DFT results

[r²SCAN] α-TiCl₃, two-dimensional crystal, layer count 1: net magnetic moment = 0.25 μB per atom
[r²SCAN] hexagonal Ga₂InAu₂ (#194): density of states within about 0.2 eV of the Fermi level = 0.324 states/eV per atom
[r²SCAN] chalcopyrite MgGeP₂, (110) face, t_film = 8.2 Å: electron affinity = 4.34 eV
[RPBE] ScAlO3 (R-3c): mean electron effective mass = 2.15 electron masses
[PBEsol] monoclinic Cu₂Co₃ (#12), (001) face, t_film = 7.9 Å: theoretical band gap = 0.00 eV
[PBE] orthorhombic VTi₂Zr₂N₅ (#71), (010) face, t_film = 4.4 Å (remark: not the ground state): net magnetic moment = 0.13 μB per atom
[PBEsol] monoclinic Y₂SiGeO₇ (#8): formation energy = -3.00 eV per atom
[PBE+SOC] GaAl₂In₃Se₄Te₂, two-dimensional crystal: ionization potential = 5.35 eV
[r²SCAN] α-LiBO₂, (010) face, t_film = 6.6 Å: electron affinity = 0.71 eV
[rev-vdW-DF2] α-GeSe (Pnma), neutral Se vacancy, 32-atom cell, Se-rich: formation energy = 2.12 eV
[SevenNet-l3i5 (machine-learned potential)] tetragonal NiCo₅Pt₈Fe₂ (#121): transverse speed of sound in a polycrystal = 1.816 km/s, elastic Debye temperature = 258.4 K
[r²SCAN] Hg2ZnTe3 (P1), Sb substituting for Te (site 3 of 6), 1 in 12: substitution energy = 1.15 eV
[PBEsol] rhombohedral InZnScO₄ (#160): bulk modulus = 156 GPa
[HSE06@PBE] cubic AlSb (#216), (110) face, t_film = 4.4 Å: ionization potential = 5.49 eV [experiment: ionisation energy 5.22 eV ((110) face)]
[PBEsol] SnGe4 (Cm), neutral Sn vacancy, 30-atom cell: density of states within about 0.4 eV of the Fermi level = 0.249 states/eV per atom
[PBEsol] orthorhombic SnAg₃, (100) face, t_film = 4.8 Å: work function = 4.42 eV